Simulation summary

intermetallic TiMo<sub>3</sub> [R-3m, No. 166]
functional: DFT-PBEsol
DOS within ~0.2 eV of E<sub>F</sub>: 0.804 states/eV per atom
Fermi-surface average of v<sub>F</sub>: 5.325 10⁵ m/s

In2Se [C2/m]
functional: DFT-PBEsol
DOS within ~0.2 eV of E<sub>F</sub>: 0.179 states/eV per atom
energy difference ΔE with respect to the Pnnm phase: -47.09 meV atom⁻¹

intermetallic MoNiAg<sub>2</sub>Al<sub>6</sub> [Amm2, No. 38], -3% uniaxial strain along [100], other dimensions held
functional: DFT-HSE06
DOS within ~0.2 eV of E<sub>F</sub>: 0.206 states/eV per atom
E(ε) − E(0): 9.427 meV atom⁻¹
uniaxial stress σ (positive in tension): -6.801 GPa

Ru<sub>2</sub>B<sub>3</sub> (ruthenium boride) [P6<sub>3</sub>/mmc, No. 194]
functional: r2SCAN+rVV10
DOS within ~0.2 eV of E<sub>F</sub>: 0.189 states/eV per atom

CsCl-type yttrium monoantimonide
functional: AM05+SOC
DOS within ~0.2 eV of E<sub>F</sub>: 0.883 states/eV per atom

V5Te4 [I4/m], at 3 GPa
functional: BEEF-vdW
remark: doubtful
DOS within ~0.2 eV of E<sub>F</sub>: 0.927 states/eV per atom
spin polarization near the Fermi level: 25.57 %
maximum site-projected spin moment: 1.062 Bohr magnetons

La<sub>2</sub>AlSi (lanthanum aluminum silicide) [Amm2, No. 38], -4.5% biaxial strain in the (010) plane, other dimensions held
functional: optB88-vdW
DOS within ~0.2 eV of E<sub>F</sub>: 0.696 states/eV per atom
E(ε) − E(0): 50.25 meV atom⁻¹
average in-plane stress (tensile positive): -7.129 GPa

UFe2Si2 [I4/mmm], +0.75% biaxial strain in the (001) plane
functional: PBEsol+SOC
DOS within ~0.2 eV of E<sub>F</sub>: 1.073 states/eV per atom

InGaBi2 [Pmm2], on the lattice of InGaSb2
functional: OFR2
DOS within ~0.2 eV of E<sub>F</sub>: 0.382 states/eV per atom
Fermi-surface average of v<sub>F</sub>: 10.39 10⁵ m/s

iron monoboride (FeB) [Pnma, No. 62], spins ferromagnetic
functional: LDA (VWN)
DOS within ~0.2 eV of E<sub>F</sub>: 0.820 states/eV per atom
spin polarization near the Fermi level: -78.27 %
maximum site-projected spin moment: 1.124 Bohr magnetons
experiment: FeB (Pnma): ordered moment 1.1 μB (for Fe, 4 K, magnetisation)

Pd<sub>4</sub>In<sub>3</sub>Sn<sub>2</sub>Sb (palladium indium tin antimonide) [P3m1, No. 156], on the lattice of Au4In3Sn2Sb
functional: DFT (LDA)
DOS within ~0.2 eV of E<sub>F</sub>: 0.422 states/eV per atom

intermetallic Ti<sub>2</sub>Rh<sub>4</sub>NiPd [Cmmm, No. 65]
functional: DFT-PBEsol
DOS within ~0.2 eV of E<sub>F</sub>: 0.885 states/eV per atom